Simulation summary

Task: estimate the PET-MAD-S 1.6 (machine-learned potential) result for ordered Ga₀.₅Al₀.₅Sb (R3m) (+2% biaxial strain in the (0001) plane, other dimensions held) (remark: without LO-TO splitting).
Answer: highest optical phonon frequency at Γ 309 cm^-1

Q: What does PBE give for K₄CdP₂ (potassium cadmium phosphide) (R3̄m) (remark: without LO-TO splitting)?
A: The highest optical phonon frequency at Γ is 327 cm^-1.
Measurements on it find a highest zone-centre phonon of 355 cm⁻¹ (powder, far-infrared absorption).

Task: estimate the PET-OMat-S (machine-learned potential) result for Cd2SeTe (P3m1) (+1.5% biaxial strain in the (0001) plane) (remark: without LO-TO splitting).
Answer: highest optical phonon frequency at Γ 161 cm^-1

Q: What does PET-MAD-S 1.6 (machine-learned potential) give for PbZrO₃ (lead zirconium oxide) (P4mm) (remark: without LO-TO splitting)?
A: The highest optical phonon frequency at Γ is 554 cm^-1.

Task: estimate the PBE result for LiHTe (Pmc2₁) (remark: without LO-TO splitting).
Answer: highest optical phonon frequency at Γ 2057 cm^-1

Task: estimate the LDA result for CsCl-type CsBr (+1.2% biaxial strain in the (110) plane) (remark: without LO-TO splitting).
Answer: highest optical phonon frequency at Γ 85 cm^-1
Experiment gives unstrained CsBr (Pm-3m) a highest zone-centre phonon of 76.39 cm⁻¹ (measured phonon dispersion).

Task: estimate the r²SCAN+rVV10 result for Bi₂S₃ (bismuth sulfide) (R3̄m) (remark: without LO-TO splitting).
Answer: highest optical phonon frequency at Γ 269 cm^-1

Task: estimate the PBEsol result for wurtzite MgTe (P63mc) (+1% biaxial strain in the (11-20) plane) (remark: without LO-TO splitting).
Answer: highest optical phonon frequency at Γ 259 cm^-1

Q: What does PET-OMat-S (machine-learned potential) give for intermetallic LaHfCoAu (Amm2) (remark: without LO-TO splitting)?
A: The highest optical phonon frequency at Γ is 152 cm^-1.

Q: What does PBEsol give for CaCd₂Sb₂ (calcium cadmium antimonide) (P3̄m1) (remark: without LO-TO splitting)?
A: The highest optical phonon frequency at Γ is 173 cm^-1.

Task: estimate the PBE+D3(BJ) result for ordered AlSe₀.₅S₀.₅ (P6̄m2) (-2.25% biaxial strain in the (0001) plane, other dimensions held) (remark: without LO-TO splitting).
Answer: highest optical phonon frequency at Γ 499 cm^-1

Q: What does PET-OMat-S (machine-learned potential) give for FeCo₂NiB₂ (iron cobalt nickel boride) (Cm) (remark: without LO-TO splitting)?
A: The highest optical phonon frequency at Γ is 518 cm^-1.

Q: What does MEAM (force field) give for hcp Ni (+1.6% uniaxial strain along [1-100]) (remark: without LO-TO splitting)?
A: The highest optical phonon frequency at Γ is 308 cm^-1.

Task: estimate the r²SCAN result for an atomically thin sheet of ScTeCl (+3.6% uniaxial strain in its plane, at right angles to a shortest lattice vector) (remark: without LO-TO splitting).
Answer: highest optical phonon frequency at Γ 452 cm^-1

Q: What does SevenNet-l3i5+D3(BJ) (machine-learned potential) give for Sr₂ZrSnO₆ (strontium zirconium tin oxide) (I4/m) (remark: without LO-TO splitting)?
A: The highest optical phonon frequency at Γ is 784 cm^-1.

Q: What does PBE give for ordered Ga₀.₂₅Al₀.₇₅N (P3m1) (remark: without LO-TO splitting)?
A: The highest optical phonon frequency at Γ is 794 cm^-1.

Q: What does PBEsol give for intermetallic RhPtAl₂ (P4/mmm) (remark: without LO-TO splitting)?
A: The highest optical phonon frequency at Γ is 391 cm^-1.

Q: What does PBE give for intermetallic CaZrAg₂Pb₂ (P6̄2m) (remark: without LO-TO splitting)?
A: The highest optical phonon frequency at Γ is 203 cm^-1.

Q: What does PBE give for wurtzite GaAs (+3.6% uniaxial strain along [11-20]) (remark: without LO-TO splitting)?
A: The highest optical phonon frequency at Γ is 252 cm^-1.
In the lab, GaAs (P63mc) shows a highest zone-centre phonon of 267 cm⁻¹ (nanostructure, Raman scattering at room temperature).

Task: estimate the RPBE result for MgSiN2 (P3m1) (+1% biaxial strain in the (0001) plane) (remark: without LO-TO splitting).
Answer: highest optical phonon frequency at Γ 1005 cm^-1
As measured, unstrained MgSiN2 (wurtzite-derived orthorhombic, Pna21) has a highest zone-centre phonon of 1026 cm⁻¹ (powder, Raman).

Task: estimate the LDA result for cinnabar-type HgO (+1.5% biaxial strain in the (0001) plane) (remark: without LO-TO splitting).
Answer: highest optical phonon frequency at Γ 561 cm^-1

Task: estimate the SevenNet-0 (machine-learned potential) result for intermetallic RuFe (Pm3̄m) (remark: without LO-TO splitting).
Answer: highest optical phonon frequency at Γ 165 cm^-1

Task: estimate the LDA result for AlBAs₂ (R3m) (+1.5% uniaxial strain along [0001]) (remark: without LO-TO splitting).
Answer: highest optical phonon frequency at Γ 624 cm^-1

Task: estimate the SevenNet-l3i5 (machine-learned potential) result for BaCuSnSe₄ (barium copper tin selenide) (I4mm) (remark: without LO-TO splitting).
Answer: highest optical phonon frequency at Γ 222 cm^-1